Simulation summary

LDA predicts that Ag6 Br1 Cl1 Cr2 O8 in P4mm (uniaxially strained by -1% along [100]) has a calculated bandgap of 0.67 eV.
HSEsol predicts that Hf1 O8 Zr3 in C222 has a calculated smallest valence-to-conduction band gap at the same k-point of 5.577 eV.
PET-OMat-S (machine-learned potential) predicts that Al3 N4 Sc1 in Cm (biaxially strained by +1% in the (100) plane) has an energy difference ΔE with respect to the unstrained lattice of 2.324 meV/atom and a ⟨σ∥⟩ (tension positive) of 3.092 GPa.
PBEsol gives inverse Heusler Mn2RuSi in F-43m (remark: doubtful) a lattice constant a of 5.730 angstrom, a ρ of 8.437 g cm⁻³ and a mean nearest-neighbour distance of 2.481 angstrom. As measured, it has a = 5.826 Å.
r2SCAN predicts that Ge5 Si1 in P-3m1 (biaxially strained by -3% in the (0001) plane) has a lowest optical-branch frequency at the BZ center (negative for an imaginary mode) of 47.98 1/cm.
PBE gives C1 Ge1 Sn1 V1 in Pmm2 a lowest optical-branch frequency at the BZ center (negative for an imaginary mode) of -40.21 1/cm.
LDA+U gives MnSnO4 in Cmmm a highest spin moment of any atom of 2.999 μB.
rVV10 predicts that SnHgSeTe in R3m has a DOS near EF (about ±0.2 eV) of 0.427 states/eV per atom and a mean Fermi velocity ⟨vF⟩ of 6.910 10⁵ m/s.
r2SCAN predicts that Ge3 Ru3 Ta1 Ti2 in Amm2 has a DOS near EF (about ±0.2 eV) of 0.513 states/eV per atom.
PBE gives Hf1 O4 Sn1 in Pmn21 (pressurized to 2 GPa) a hole effective mass (harmonic mean over directions) of 1.716 m_e.
PBE gives H2 Pb1 in P42/mnm (pressurized to 16 GPa) a lowest optical-branch frequency at the BZ center (negative for an imaginary mode) of -482.3 1/cm.
PET-OMat-S (machine-learned potential) predicts that O3 Pb1 Zr1 in P4mm has a mean atomic volume of 15.0 A^3/atom. When O3 Pb1 Zr1 (Pbam) is measured, the volume is 14.27 Å³/atom (100 K, diffraction).
PBE gives CdHgTe2 in P3m1 a lattice constant a of 4.691 angstrom, a lattice constant c of 7.687 angstrom, a ρ of 6.441 g cm⁻³ and a mean nearest-neighbour distance of 2.874 angstrom.
r²SCAN+D3(BJ) predicts that Ga3PAs2 in Imm2 has a mean atomic volume of 21.8 A^3/atom.
HSEsol gives Cd2 Se1 Te1 in R3m (using the Hg2SeTe cell parameters) a calculated bandgap of 0.82 eV.
PBEsol gives Ag1 Cu1 Pd1 Sb1 in F-43m a mean atomic volume of 16.4 A^3/atom.